HfTi3VN5 (Cm), +2% biaxial strain in the (100) plane by GFN1-xTB (tight binding) => volume 9.1 Å3/atom
Ga4As3 (R-3m) by LDA => density of states within about 0.2 eV of the Fermi energy 0.423 states/eV per atom
Ti<sub>2</sub>N<sub>2</sub>O (#36) by PBE (remark: doubtful) => hole effective mass (harmonic mean over directions) 1.814 m_e
trigonal elemental selenium by LDA => incompressibility 39 GPa [lab value: bulk modulus 9.1 GPa (hexagonal, 298 K)]
BaCaTi2O6 (I-42m), +3.6% biaxial strain in the (100) plane by r2SCAN => volume 12.6 Å3/atom
Cr<sub>4</sub>Nb<sub>2</sub>Ge<sub>5</sub> (#72) by PBE => E<sub>f</sub> -0.16 eV per atom
Ni6GeSi5 (Pmm2) by r2SCAN (remark: doubtful: it includes the strain energy of another functional's geometry) => E<sub>f</sub> -0.36 eV per atom
ordered CdSe<sub>0.5</sub>Te<sub>0.5</sub> (#156) by MS2 => calculated E<sub>g</sub>^dir 0.537 eV
CoFe3B4 (Pm), -3.6% biaxial strain in the (010) plane, other dimensions held by PBE => density of states within about 0.2 eV of the Fermi energy 0.702 states/eV per atom, spin polarization around the Fermi energy -73.95 %, highest spin moment of any atom 1.107 Bohr magnetons, total energy per atom referenced to zero strain 44.99 meV per atom, average in-plane stress (tensile positive) -27.32 GPa
CdO (cadmium monoxide) (#186) by PBE => volume 16.9 Å3/atom [lab value: CdO (Fm-3m): volume 12.94 Å³/atom (diffraction)]
RuNiCu<sub>2</sub> (#8), ε<sub>biax</sub> = +2% in the (100) plane, all other strains zero by PBE => density of states within about 0.2 eV of the Fermi energy 1.182 states/eV per atom, average electron speed at the Fermi level 2.057 10⁵ m/s, spin polarization around the Fermi energy -29.10 %, highest spin moment of any atom 0.358 Bohr magnetons, total energy per atom referenced to zero strain 12.63 meV per atom, average in-plane stress (tensile positive) 7.844 GPa
rock-salt LaS (Fm-3m), +1% biaxial strain in the (001) plane by PBE (remark: without LO-TO splitting) => top zone-centre optical mode 255 cm-1
Ta<sub>2</sub>Si<sub>4</sub>C<sub>5</sub> (#166), under 4.5 GPa by rVV10 => change in cell volume -2.533 %
ordered GaSe<sub>0.5</sub>S<sub>0.5</sub> (#160), under 6 GPa by r²SCAN+D3(BJ) => calculated E<sub>g</sub>^dir 1.750 eV
Ga2AlAs3 (Imm2), +1.5% biaxial strain in the (001) plane by r2SCAN => lattice parameter a 4.074 angstrom, unit-cell edge length b 12.21 angstrom, c lattice constant 5.589 angstrom, density 4.672 g/cm^3, average nearest-neighbor distance 2.467 angstrom, shortest Al nearest-neighbour distance 2.466 angstrom
rhombohedral silver antimony ditelluride by PW91 => density of states within about 0.2 eV of the Fermi energy 0.271 states/eV per atom, average electron speed at the Fermi level 7.168 10⁵ m/s
SrCa3Zn2N4 (Amm2), +1.5% biaxial strain in the (001) plane, other dimensions held by LDA => electron band mass 0.33 m_e
Sm2O3 (P-3m1) by PBEsol => density 8.260 g/cm^3, average nearest-neighbor distance 2.319 angstrom, lattice parameter a 3.748 angstrom, c lattice constant 5.764 angstrom, ⟨d<sub>NN</sub>⟩ (Sm site, 7-fold coordination) 2.404 angstrom [lab value: a = 3.778, c = 5.94 Å (A-type, Zr-stabilised, not pure Sm2O3); Sm2O3 (phase not stated): density 7.2 g/cm³ (X-ray density)]
Mo<sub>3</sub>Mn<sub>3</sub>Pt<sub>2</sub> (#187) by WC (remark: doubtful: it includes the strain energy of another functional's geometry) => E<sub>f</sub> -0.09 eV per atom
MnP-type nickel monosilicide (#62), under 5 GPa by PET-OMAD-S (machine-learned potential) => volume 11.5 Å3/atom [lab value: NiSi (Pnma) at ambient pressure: volume 12.15 Å³/atom (diffraction)]
Ba4HfZrTi2O12 (Amm2), +2% biaxial strain in the (100) plane, other dimensions held by PBE => average nearest-neighbor distance 2.160 angstrom, shortest Zr nearest-neighbour distance 2.097 angstrom, longest Zr–neighbour distance in the first coordination sphere 2.210 angstrom
GeSc<sub>4</sub>Te<sub>7</sub> (#164) by MACE-MPA-0 (machine-learned potential) (remark: doubtful: it includes the strain energy of another functional's geometry) => E<sub>f</sub> -0.97 eV per atom
NaHZnSiO<sub>4</sub> (#19) by PBE+D3(BJ) => calculated band gap 3.60 eV
TaMoIr<sub>2</sub> (#123) by optB88-vdW => density of states within about 0.2 eV of the Fermi energy 0.712 states/eV per atom, average electron speed at the Fermi level 5.717 10⁵ m/s
Sn2PtS2Se4, sheet, +3.2% biaxial strain in its plane by HSE06@PBE (remark: doubtful) => IP 6.46 eV
SnGe5Si10 (P1), -2.4% uniaxial strain along [010] by PBEsol => longest Sn–neighbour distance in the first coordination sphere 2.555 angstrom, average Poisson strain 0.515 %
Hf<sub>2</sub>Zr<sub>2</sub>NbN<sub>5</sub> (#139), -2% (110) biaxial strain by PBE => density of states within about 0.2 eV of the Fermi energy 0.316 states/eV per atom, total energy per atom referenced to zero strain 20.71 meV per atom, average in-plane stress (tensile positive) -14.69 GPa
In<sub>2</sub>Al<sub>2</sub>SbPAs<sub>2</sub> (#1), P1 site ordering, fraction of unlike pairs = 56% by LDA (remark: doubtful: it includes the strain energy of another functional's geometry) => ΔE vs. Pm order 2.113 meV per atom
TiVMoN3 (P3m1) by SevenNet-0 (machine-learned potential) (remark: without LO-TO splitting) => top zone-centre optical mode 586 cm-1
Al<sub>3</sub>As<sub>2</sub>Sb (#119), -2% (001) biaxial strain by PBE => lowest zone-center optical phonon frequency (negative if imaginary) 68.71 cm-1
SnGePCl, sheet, +0.75% biaxial strain in its plane by LAK => EA 4.17 eV
Ta<sub>2</sub>Nb<sub>2</sub>CN<sub>3</sub> (#8) by PET-MAD-S 1.6 (machine-learned potential) => shear modulus (VRH average) 130.6 GPa, aggregate Young's modulus Y (VRH) 338.2 GPa, ν<sub>H</sub> 0.295, v<sub>L</sub> (polycrystal) 6.278 km s⁻¹, transverse sound velocity v<sub>t</sub> of the polycrystalline aggregate 3.386 km s⁻¹, Θ<sub>D</sub> (elastic) 506.5 K